Calculations on triclinic C10H8Br2F2Sb2Pt [P-1] with r²SCAN+D3(BJ) yield a calculated bandgap energy of 0.44 eV.
Calculations on monoclinic ordered BaSi0.25Ge0.75 [Cm] with PBEsol yield a calculated bandgap energy of 0.00 eV.
Calculations on quaternary Heusler CrFeCoGe with LDA yield a calculated bandgap energy of 0.00 eV.
With HSE06, we obtain for triclinic Ag2CuPO4 [P1] (+1.6% uniaxial strain along [001]) a calculated bandgap energy of 1.75 eV.
With HISS, we obtain for tetragonal intermetallic Mg4LaGa3 [P4/mmm] a calculated bandgap energy of 0.00 eV.
With r²SCAN, we obtain for rhombohedral intermetallic CrOsCo4Al2 [R-3m] a calculated bandgap energy of 0.00 eV.
With HSE06, we obtain for rhombohedral Zr2Hf2C3N [R-3m] a calculated bandgap energy of 0.00 eV.
Calculations on ZrTi2Si2 [P4/mbm] (-3% uniaxial strain along [001]) with PBEsol+DMFT yield a calculated bandgap energy of 0.00 eV.
Calculations on UCo4Sn [F-43m] (+1.5% uniaxial strain along [111]) with PBEsol yield a calculated bandgap energy of 0.00 eV.
Calculations on monoclinic nitric oxide [P21/c] with HSE06+D3(BJ) yield a calculated bandgap energy of 4.28 eV.
With GW (G₀W₀@HSE06), we obtain for monoclinic Si4AsN3O2 [Cc] (P1 order with 31% unlike pairs) a calculated bandgap energy of 5.14 eV.
With HSE06, we obtain for orthorhombic intermetallic CdNi5 [Cmmm] a calculated bandgap energy of 0.00 eV.
With r²SCAN, we obtain for Al5BNP3As2 [Pm] (+2% biaxial strain in the (100) plane, other dimensions held) a calculated bandgap energy of 0.41 eV.
Calculations on monoclinic B8N2AsP3Sb2 [C2] with GW (G₀W₀@HSE06) yield a calculated bandgap energy of 2.13 eV.
Calculations on orthorhombic ZrFe2B4 (zirconium iron boride) [Immm] (on the lattice of TaFe2B4) with r²SCAN yield a calculated bandgap energy of 0.00 eV.
Calculations on tetragonal Ru2N (ruthenium nitride) [I41/amd] with HSE06 yield a calculated bandgap energy of 0.00 eV.
Calculations on monoclinic PtVMoS6 (platinum vanadium molybdenum sulfide) [Cm] (at 2 GPa) with mBEEF yield a calculated bandgap energy of 0.00 eV.
Calculations on trigonal Ga4AlBAs6 [P3m1] (on the lattice of Ga4AlBP6) with GW (G₀W₀@HSE06) yield a calculated bandgap energy of 1.22 eV.
With MVS, we obtain for orthorhombic Y3Sc2AlN6 (yttrium scandium aluminum nitride) [Pmm2] a calculated bandgap energy of 0.69 eV.
Calculations on triclinic AgSb2Br12 [P-1] (+2.4% biaxial strain in the (001) plane, other dimensions held) with HSE06+D3(BJ) yield a calculated bandgap energy of 0.00 eV.
Calculations on orthorhombic intermetallic Hg9Li [Pmmm] with WC yield a calculated bandgap energy of 0.00 eV.
Calculations on TeS2 [P212121] with r²SCAN-L yield a calculated bandgap energy of 1.05 eV.
With r²SCAN, we obtain for cubic Sc4C3 (scandium carbide) [I-43d] a calculated bandgap energy of 0.58 eV.
Calculations on tetragonal Hg2Mg2S3Te [P4mm] with HSE06 yield a calculated bandgap energy of 0.00 eV.
Calculations on cubic V6WSi (vanadium tungsten silicide) [Pm-3] with PBEsol yield a calculated bandgap energy of 0.00 eV.
Calculations on cubic Ba2SrCoSe6 (barium strontium cobalt selenide) [Fm-3m] with PBEsol yield a calculated bandgap energy of 0.00 eV.
Calculations on trigonal Sb2B2P3As [P3m1] with r²SCAN yield a calculated bandgap energy of 0.00 eV.
With HSE06, we obtain for orthorhombic intermetallic Ce4CuPt3In2 [Amm2] a calculated bandgap energy of 0.00 eV.
With HSE06, we obtain for orthorhombic PbSn2ZnTe4 (lead tin zinc telluride) [Pmm2] a calculated bandgap energy of 0.00 eV.
Calculations on monoclinic Cu2PbS3 (copper lead sulfide) [Cc] with PBEsol yield a calculated bandgap energy of 0.00 eV.
With HSE06, we obtain for tetragonal BeCd4Se5 (beryllium cadmium selenide) [I-4] a calculated bandgap energy of 1.94 eV.
With MVS, we obtain for trigonal silver aluminium selenide [P3m1] a calculated bandgap energy of 2.06 eV. When AgAlSe2 (I-42d) is measured, the band gap is 2.55 eV.